Calculated properties

With LAK, we obtain for Ag (-0.75% biaxial strain in the (111) plane) a D(E) averaged from about 0.2 eV below to about 0.2 eV above EF of 0.274 states/eV per atom and an average Fermi velocity of 14.44 10⁵ m/s.
With DFT-LDA, we obtain for Sn5Si3 [P-4m2] a D(E) averaged from about 0.2 eV below to about 0.2 eV above EF of 0.110 states/eV per atom.
Calculations on InGaBi2 [I-42d] (+3.6% biaxial strain in the (001) plane) with DFT (r2SCAN) yield a D(E) averaged from about 0.2 eV below to about 0.2 eV above EF of 0.067 states/eV per atom, an energy difference ΔE with respect to the unstrained lattice of 13.98 meV/atom and an average in-plane stress (tensile positive) of 1.711 GPa.
Calculations on PdNi2Cu2In [P3m1] with WC yield a D(E) averaged from about 0.2 eV below to about 0.2 eV above EF of 0.592 states/eV per atom.
With DFT (r2SCAN), we obtain for Ga₄Sc₅ [C2/m] a D(E) averaged from about 0.2 eV below to about 0.2 eV above EF of 0.640 states/eV per atom, a polycrystalline shear modulus in the Voigt-Reuss-Hill approximation of 22.22 GPa, a Young's modulus (Voigt–Reuss–Hill average) of 58.87 GPa, a ν_VRH of 0.325, a longitudinal wave speed cL in a polycrystal of 4.250 km/s and an aggregate shear-wave velocity VS of 2.166 km/s.
Calculations on La2PdAs2 [P63/mmc] with DFT (PBEsol) yield a D(E) averaged from about 0.2 eV below to about 0.2 eV above EF of 0.233 states/eV per atom.
Calculations on TiHfSe₂Te₂ [P3̄m1] with PBEsol+SOC (remark: doubtful) yield a D(E) averaged from about 0.2 eV below to about 0.2 eV above EF of 0.493 states/eV per atom.
Calculations on PtFe₇ [Pmmm] with DFT (r2SCAN) yield a D(E) averaged from about 0.2 eV below to about 0.2 eV above EF of 0.451 states/eV per atom, a spin polarization near the Fermi level of -42.03 %, a maximum local spin moment of 3.069 Bohr magnetons and a μ_orb of the most magnetic element of 0.057 Bohr magnetons.
With vdW-DF3-opt2, we obtain for Ca2PdAu3Ga2 [P3m1] a D(E) averaged from about 0.2 eV below to about 0.2 eV above EF of 0.473 states/eV per atom.
With SCAN+rVV10, we obtain for Mo₂Al₂VC₅ [R3m] a D(E) averaged from about 0.2 eV below to about 0.2 eV above EF of 0.393 states/eV per atom.
With MS1, we obtain for InSr [P6₃/mmc] (remark: doubtful) a D(E) averaged from about 0.2 eV below to about 0.2 eV above EF of 0.590 states/eV per atom.
With DFT (PBEsol), we obtain for Pt₂NbSe₄STe [Cm] a D(E) averaged from about 0.2 eV below to about 0.2 eV above EF of 0.425 states/eV per atom.
Calculations on Mn4ZnGaN2 [P-6m2] with DFT (PBEsol) yield a D(E) averaged from about 0.2 eV below to about 0.2 eV above EF of 0.633 states/eV per atom, a spin polarization near the Fermi level of -38.99 % and a maximum local spin moment of 1.827 Bohr magnetons.
With SCAN, we obtain for PtFe [R3̄m] a D(E) averaged from about 0.2 eV below to about 0.2 eV above EF of 0.724 states/eV per atom, an average Fermi velocity of 4.878 10⁵ m/s, a spin polarization near the Fermi level of -55.13 %, a maximum local spin moment of 3.081 Bohr magnetons and a ΔE (vs. P4/mmm phase) of 178.9 meV/atom. As measured, PtFe (P4/mmm) has an ordered moment of 2.8 μB (for Fe).
Calculations on Pd6NiBi [P4/mmm] with LDA (VWN) yield a D(E) averaged from about 0.2 eV below to about 0.2 eV above EF of 1.486 states/eV per atom, a spin polarization near the Fermi level of -38.09 % and a maximum local spin moment of 0.630 Bohr magnetons.
With hybrid DFT (HSE06), we obtain for HgBiSb [C2/m] a D(E) averaged from about 0.2 eV below to about 0.2 eV above EF of 0.250 states/eV per atom.
Calculations on Mn₂B [I4/mcm] (at 4 GPa) with DFT (r2SCAN) yield a D(E) averaged from about 0.2 eV below to about 0.2 eV above EF of 0.772 states/eV per atom.
With DFT (PBEsol), we obtain for CaMgCo2Si2 [P-3m1] (at 9 GPa) a D(E) averaged from about 0.2 eV below to about 0.2 eV above EF of 0.678 states/eV per atom, a spin polarization near the Fermi level of -1.43 % and a maximum local spin moment of 0.076 Bohr magnetons.
With DFT (r2SCAN), we obtain for Cd₂La₂Ge [Cmcm] (-0.75% uniaxial strain along [100]) a D(E) averaged from about 0.2 eV below to about 0.2 eV above EF of 0.813 states/eV per atom.
With DFT (r2SCAN), we obtain for TiAgAl3 [P3m1] (at 15 GPa) a D(E) averaged from about 0.2 eV below to about 0.2 eV above EF of 0.529 states/eV per atom.
Calculations on AgPdHf [I4mm] with WC yield a D(E) averaged from about 0.2 eV below to about 0.2 eV above EF of 0.374 states/eV per atom and an average Fermi velocity of 5.283 10⁵ m/s.
Calculations on MoNb [R3̄m] with DFT (r2SCAN) yield a D(E) averaged from about 0.2 eV below to about 0.2 eV above EF of 0.849 states/eV per atom, an average Fermi velocity of 6.148 10⁵ m/s and a ΔE (vs. Imm2 phase) of 375.7 meV/atom.
Calculations on ScFeBi₂O₆ [P4/mmm] with DFT (PBEsol) (remark: doubtful) yield a D(E) averaged from about 0.2 eV below to about 0.2 eV above EF of 0.500 states/eV per atom and a maximum local spin moment of 1.784 Bohr magnetons.
Calculations on Sn₄Au₂Pd [R3̄m] with optB88-vdW yield a D(E) averaged from about 0.2 eV below to about 0.2 eV above EF of 0.427 states/eV per atom.